Calculated properties

Task: estimate the PBEsol result for IrNi6Ag5 in Immm.
Answer: formation energy 0.27 eV atom⁻¹

Experiment gives La2NiO4 (Cmce) an optical gap of 4.0 eV (for charge-transfer excitations, at an unstated temperature) and an ordered moment of 1.7 μB (for Ni, roughly, by neutron diffraction).
Task: estimate the HISS result for LTO La₂NiO₄.
Answer: calculated maximum bandgap in the neighbourhood of the Fermi energy 2.788 eV, calculated energy of the lowest unoccupied state relative to the highest occupied state 2.788 eV and maximum local spin moment 1.745 μ_B